First-principles data

* AlN [F-43m]: DFT-PBEsol mean atomic volume 10.5 Å^3/atom [experiment: AlN (P63mc): volume = 10.43 Å³/atom (diffraction)]
* dhcp lanthanum metal: SCAN total magnetic moment per atom 0.00 μB/atom
* zabuyelite (Li2CO3) [C2/c]: BLYP (remark: of the electrons alone, at long wavelengths) refr. index 1.53, n_max − n_min 0.159 [experiment: refractive index = 1.43 (monoclinic, at 589 nm, lower of two listed values)]
* CsSnI3 [Pnma]: PBE+D3 (remark: it relaxed far from the starting structure) mean atomic volume 45.9 Å^3/atom [experiment: volume = 43.59 Å³/atom (300 K, diffraction)]
* trigonal N6H24Sb4S3O12F12 [P3, No. 143]: r2SCAN+D4 heat of formation -1.34 eV atom⁻¹
* orthorhombic iron(III) oxychloride (FeOCl) [Pmmn, No. 59]: B3LYP (remark: it relaxed far from the starting structure; in its own antiferromagnetic order) total magnetic moment per atom 0.00 μB/atom
* ScF3 [Pm-3m]: DFT-r2SCAN mean atomic volume 16.4 Å^3/atom [experiment: volume = 16.15 Å³/atom (300 K, diffraction)]
* CoPt3 [Pm-3m]: DFT-PBEsol total magnetic moment per atom 0.69 μB/atom [experiment: saturation moment per atom = 0.61 μB]
* α-MgH2 [P42/mnm]: DFT-PBEsol mean atomic volume 10.0 Å^3/atom [experiment: volume = 10.27 Å³/atom (diffraction)]
* rock salt ytterbium(II) sulfide: PBE0 heat of formation -2.30 eV atom⁻¹ [experiment: formation enthalpy = -97.9 kcal/mol (298 K)]
* cubic barium zinc tungstate (Ba2ZnWO6) [Fm-3m, No. 225], on the r2SCAN structure: PBE0 calculated band gap 5.27 eV
* cubic lanthanum sesquioxide: BLYP calculated band gap 3.54 eV [experiment: La2O3 (C-form, Ia-3): optical gap = 5.6 eV (film, onset of strong absorption, UV absorption edge)]